{"formula": "tetragonal Sn2PbSi5", "sg": "P-42m", "case": "-1.5% uniaxial strain along [001]", "xc": "DFT (r2SCAN)", "strain energy [meV atom⁻¹]": 1.478, "uniaxial tensile stress (negative in compression) [GPa]": -1.185}
{"formula": "triclinic CuV2O6", "sg": "P-1", "case": "-0.5% uniaxial strain along [001]", "experiment": "CuV2O6 (P-1): ordered moment = 0.72 μB (for Cu, assuming one of two possible magnetic structures, extrapolated to 0 K, by neutron diffraction, on a powder)", "xc": "hybrid DFT (HSE06)", "maximum local spin moment [μ_B]": 0.768, "strain energy [meV atom⁻¹]": 0.077, "uniaxial tensile stress (negative in compression) [GPa]": -0.325}
{"formula": "chalcopyrite ZnSnP2", "sg": "I-42d", "case": "-3% uniaxial strain along [110]", "experiment": "unstrained ZnSnP2 (I-42d): thermal conductivity = 4.2 W/(m K) (polycrystal, 300 K, flash thermal diffusivity)", "xc": "PET-OMat-S (machine-learned potential)", "lattice thermal conductivity (κ_xx + κ_yy + κ_zz)/3 at 300 K [W/(m·K)]": 35.66, "κ_ph(300 K) perpendicular to the c axis [W/(m·K)]": 34.62, "c-axis lattice thermal conductivity at 300 K [W/(m·K)]": 37.75, "mean phonon thermal conductivity κ_ph at 300 K, excluding phonon-isotope scattering [W/(m·K)]": 40.80}
{"formula": "BaCaSe2O6", "sg": "R-3", "xc": "hybrid DFT (HSE06)", "V/N [A^3/atom]": 16.9}
{"formula": "rhombohedral ordered Ge0.1Sn0.9", "sg": "R3m", "xc": "hybrid DFT (HSE06)", "V/N [A^3/atom]": 33.9}
{"formula": "orthorhombic Sr2Ag2Al", "sg": "Immm", "xc": "PET-OMAD-S (machine-learned potential)", "G_H [GPa]": 17.89, "modulus of elasticity (Hill average) [GPa]": 46.77, "Poisson's ratio (Hill)": 0.307, "aggregate compressional wave velocity V_P [km/s]": 3.480, "polycrystalline transverse sound velocity [km/s]": 1.836, "θ_D from the mean sound velocity [K]": 205.9}
{"formula": "triclinic GaBrI2", "sg": "P-1", "case": "at 2 GPa", "xc": "SevenNet-0+D3(BJ) (machine-learned potential)", "remark": "without LO-TO splitting", "maximum zone-center phonon frequency (no LO-TO splitting) [1/cm]": 289}
{"formula": "Mg2Cd2Se2TeS", "sg": "P1", "xc": "hybrid DFT (HSE06)", "remark": "doubtful: it includes the strain energy of another functional's geometry", "energy relative to the composition-weighted average of MgCdSeTe and MgCdSeS in their Cc forms [meV atom⁻¹]": 12.27}
{"formula": "monoclinic Ir2Cu2Ni", "sg": "C2/m", "xc": "hybrid DFT (HSE06)", "remark": "without LO-TO splitting", "maximum zone-center phonon frequency (no LO-TO splitting) [1/cm]": 244}
{"formula": "cubic Sc3GaO", "sg": "Pm-3m", "xc": "MACE-MPA-0 (machine-learned potential)", "V/N [A^3/atom]": 16.7}
{"formula": "Nb4AsP3", "sg": "Cm", "xc": "hybrid DFT (HSE06)", "calculated VBM–CBM gap [eV]": 0.00}
{"formula": "tetragonal Al2B3N5", "sg": "I-4m2", "case": "at 8 GPa", "xc": "DFT (PBEsol)", "remark": "without LO-TO splitting", "maximum zone-center phonon frequency (no LO-TO splitting) [1/cm]": 1145}